First-principles data

* Pt2Mg3In (space group Pn-3m): DFT-HSE06 mean atomic volume 20.7 Å³/atom
* AlGaAsSb (space group R3m), shear strain of +1.5% between the [11-20] and [0001] directions: DFT-PBEsol theoretical band gap 0.00 eV
* TiHf3CN3 (space group Pm-3m): OFR2 mean atomic volume 11.2 Å³/atom
* SnHf2S5Se (space group P3m1): SevenNet-0+D3(BJ) (machine-learned potential) bulk modulus B 43 GPa
* Ga2CuAsS2 (space group I-4m2): r2SCAN+D4+SOC mean atomic volume 19.7 Å³/atom
* K2GeMoN4 (space group I-4): DFT-r2SCAN theoretical direct band gap 2.795 eV
* PtCoWTi (space group Pmmm): DFT-PBEsol electronic DOS in a window of about ±0.4 eV centered on the Fermi energy 0.867 states/eV per atom
* Ca2LaSc (space group P4mm): DFT-PBEsol (remark: doubtful) resistivity ρ at 300 K 84.5 μΩ-cm
* NaLiTiF6 (space group P312): evGW@r2SCAN theoretical band gap 11.68 eV
* 3R-molybdenum ditelluride (space group R3m): RPA@r2SCAN formation energy per atom -0.34 eV/atom; vs experimental value: MoTe2 (P21/m): formation enthalpy -84 kJ/mol (powder, 298.15 K, quoted from O'Hare and Hope)
* cubic rhenium trioxide, +1% [111] uniaxial strain: r2SCAN+D3(BJ)-ATM mean atomic volume 13.1 Å³/atom; vs experimental value: unstrained ReO3 (Pm-3m): volume 13.02 Å³/atom (diffraction)
* Sr2GeSe4 (space group Ama2): DFT-PBEsol low-frequency dielectric constant 12.4
* Pd4Mo (space group I4/m): DFT-PBEsol mean atomic volume 14.5 Å³/atom
* Ga2AgLiTe4 (space group I-4): DFT-PBEsol m_e* 0.12 mₑ
* La2Mn2O3Se2 (space group I4/mmm): LAK max. atomic spin moment m_s 4.380 Bohr magnetons; vs experimental value: ordered moment 4.223 μB (for Mn, 12 K, time-of-flight neutron powder diffraction)
* MgPo (space group F-43m): DFT (LDA) mean atomic volume 35.3 Å³/atom
* Ba2Zn2GeSn (space group P-6m2): DFT-PBEsol lowest ω_opt(Γ) (< 0 if imaginary) 58.28 cm^-1
* CaCd5As4 (space group P-3m1): PET-MAD-S 1.6 (machine-learned potential) mean atomic volume 23.7 Å³/atom
* Al2Mo5V (space group P-4m2): DFT-r2SCAN formation energy per atom -0.28 eV/atom
* AlFeMnW (space group F-43m), (001) plane strained biaxially by -1%: DFT-PBEsol electronic DOS in a window of about ±0.2 eV centered on the Fermi energy 0.258 states/eV per atom, mean Fermi speed 2.210 10⁵ m/s, strain-induced change in total energy 3.928 meV per atom, mean in-plane stress σ_∥ (positive = tensile) -5.204 GPa
* GaBNP (space group P3m1), pressurized to 8 GPa: MN12-SX theoretical band gap 1.43 eV
* Mg2NaKAs2 (space group P4mm): M06-HF theoretical band gap 5.54 eV
* Ni8V3Nb (space group Immm), (001) plane strained biaxially by +1%: DFT-r2SCAN lowest ω_opt(Γ) (< 0 if imaginary) -72.77 cm^-1
* PtPdBr6 (space group R-3): DFT-HSE06 (remark: doubtful: a missing or small moment may come from starting with too little spin, or none) formation energy per atom -0.27 eV/atom